InAlO3 [R3c], (11-20) surface, 10.4 Å film
functional: HSE
calculated direct gap E_g,dir: 3.206 eV

GeBi2Te4 [R-3m], sheet, 2 layers
functional: HSE
calculated direct gap E_g,dir: 1.001 eV
experiment: bulk GeBi2Te4 (R-3m): band gap 0.18 eV

Li2TaNbO6 [R-3], (11-20) surface, 5.2 Å film
functional: revPBE
remark: doubtful: the cells may differ in a second way, such as a distortion that only some of them made, so their differences needn't come from the stated change
calculated direct gap E_g,dir: 3.575 eV

cubic diamond (carbon), (110)-oriented surface, 8.8 Å thick hydrogen-passivated film
functional: GGA-PBEsol
calculated direct gap E_g,dir: 2.130 eV
experiment: bulk C (diamond, Fd-3m): smallest direct gap 7.3 eV (298 K)

N2OTi2 [Cmc21, No. 36], (110)-oriented surface, film thickness 20.5 Å
functional: GGA-PBE
calculated direct gap E_g,dir: 2.060 eV

In2SSe [P3m1, No. 156], nanosheet, 3-layer
functional: HSE
calculated direct gap E_g,dir: 1.787 eV

Bi2S3 (bismuth trisulfide) [R-3m, No. 166], nanosheet, 2-layer
functional: r²SCAN+D3(BJ)
calculated direct gap E_g,dir: 1.135 eV
experiment: Bi2S3 (Pnma): smallest direct gap 1.7 eV (electrodeposited film)

GaPO4 [I-4]
functional: HSE06@PBE
calculated direct gap E_g,dir: 6.748 eV
experiment: GaPO4 (P3121): band gap 7.1 eV

BrCl2Na3 [I4/mmm, No. 139]
functional: WC
calculated direct gap E_g,dir: 4.591 eV

orthorhombic LaScO3 [Pnma]
functional: r²SCAN+D3(BJ)-ATM
calculated direct gap E_g,dir: 4.509 eV
experiment: band gap 6.0 eV (onset of optical conductivity)

cubic barium dichloride [Fm-3m, No. 225]
functional: PBE0@PBE
calculated direct gap E_g,dir: 7.636 eV

HgMg3STe3 [P3m1, No. 156], (11-20)-oriented surface, film thickness 6.7 Å
functional: GGA-PBEsol
calculated direct gap E_g,dir: 1.894 eV

CaF2 (calcium difluoride), (010) slab, around 8 angstroms thick, outermost fluorine swapped out for bromine
functional: PBE0@PBE
calculated direct gap E_g,dir: 4.665 eV

magnesium zinc oxide (MgZnO2) [P3m1, No. 156], (11-20)-oriented surface, film thickness 8.2 Å
functional: PBE0@PBE
calculated direct gap E_g,dir: 4.553 eV
experiment: MgZnO2 (alloy, P63mc): band gap 4.5 eV (film)

SeTeZn2 [P3m1, No. 156]
functional: HSE06@PBE
calculated direct gap E_g,dir: 1.362 eV
experiment: ZnSe0.5Te0.5 (alloy, F-43m): band gap 2.3 eV

GaIn5Se3Te3 [Cm, No. 8], nanosheet, 1L
functional: vdW-DF-C09
calculated direct gap E_g,dir: 1.601 eV